lanthanum yttrium sulfide in P3m1 / DFT-PBE / computed direct band gap: 2.248 eV; vs observed: LaYS3 (P21/m): band gap 2.0 eV (at an unstated temperature)
In$_{2}$GaSe$_{3}$, free-standing 2D crystal, uniaxial strain ε$_{xx}$ = +0.5%, x ∥ shortest lattice vector / HSE06@PBE / computed direct band gap: 2.506 eV
Al$_{4}$PAs$_{2}$Sb in Pmm2 / HSE06@PBE / computed direct band gap: 1.416 eV
molybdenum ditelluride, free-standing 2D crystal / PBE0@PBE / computed direct band gap: 2.421 eV
Cd$_{5}$ZnS$_{6}$ in Cm / PBE+D3 / computed direct band gap: 1.196 eV
ReSTe in F-43m / DFT-HSE06 / computed direct band gap: 1.156 eV
GaAl$_{2}$Sb$_{3}$ in Imm2, -2% [010] uniaxial strain / DFT-PBE / computed direct band gap: 0.635 eV
stannite Cu$_{2}$CdSiTe$_{4}$, 4 GPa / DFT (LDA) / computed direct band gap: 0.489 eV
MgZn$_{2}$Te$_{3}$ in Cm, +2% [100] uniaxial strain / PBEsol0 / computed direct band gap: 2.688 eV
Cd$_{3}$Zn$_{3}$S$_{5}$Se in P3m1 / HSE06@PBE / computed direct band gap: 2.167 eV
boron phosphide in P6$_{3}$/mmc, -1% [1$\bar{1}$00] uniaxial strain / GFN1-xTB (tight binding) / computed direct band gap: 0.343 eV; vs observed: BP (F-43m): smallest direct gap 4.25 eV (film, photo- and electroreflectance)
ordered Sc$_{0.5}$In$_{0.5}$N in P4/mmm, under uniaxial strain of +1% in the [110] direction, other dimensions fixed / GW (G0W0 from PBE) / computed direct band gap: 1.125 eV